r²SCAN run on Co-Pt compound Co5Pt4 (space group I4/mmm) finished: a-axis lattice constant = 7.861 Å, lattice parameter c = 3.797 Å, ρ_calc = 15.21 g/cm^3, mean NN distance = 2.494 Å
r²SCAN run on V-Ni compound VNi5 (space group Cmmm) finished: a-axis lattice constant = 3.503 Å, b = 10.41 Å, lattice parameter c = 3.533 Å, ρ_calc = 8.881 g/cm^3, mean NN distance = 2.448 Å, minimum first-shell distance around Ni = 2.440 Å
HSE06+D3 run on thiourea (CH4N2S) (space group Pnma), +2.4% uniaxial strain along [001] finished: a-axis lattice constant = 7.369 Å, b = 8.533 Å, ρ_calc = 1.432 g/cm^3, mean NN distance = 1.139 Å, minimum first-shell distance around S = 1.705 Å, longest S–neighbour distance in the first coordination sphere = 1.705 Å; vs lab value: CH4N2S (Pnma): a = 7.657, b = 8.588, c = 5.485 Å (diffraction, on the paper's own axes)
GGA-PBEsol run on Zr-V compound Zr4V5 (space group I4/mmm), NSP calculation finished: a-axis lattice constant = 9.865 Å, lattice parameter c = 3.120 Å, ρ_calc = 6.776 g/cm^3, mean NN distance = 2.647 Å